Computed values

We ran DFT (r2SCAN) on TiCu₂Ga (Fm3̄m) and found that its volume per atom is 13.3 A^3/atom.

When Ba3ScAlO6 (Cmcm) is calculated with hybrid DFT (HSE06), the volume per atom is 15.6 A^3/atom.

We ran TM on Sr₂PtGe (R3m) (remark: doubtful: the cell isn't fully relaxed) and found that its volume per atom is 33.1 A^3/atom.

We ran hybrid DFT (HSE06) on In5AlAs2P4 (P1) and found that its volume per atom is 25.6 A^3/atom.

We ran MACE-MPA-0 (machine-learned potential) on BaSbAs (P21/m) (-1% uniaxial strain along [001]) and found that its volume per atom is 33.1 A^3/atom.

When LuSbO₃ (R3m) is calculated with DFT (r2SCAN), the volume per atom is 16.8 A^3/atom.

We ran OFR2 on WMnFeGa (F4̄3m) and found that its volume per atom is 12.2 A^3/atom.

We ran DFT (r2SCAN) on Mo₆Co₇ μ phase and found that its volume per atom is 12.8 A^3/atom. As measured, it has a volume of 12.90 Å³/atom (diffraction).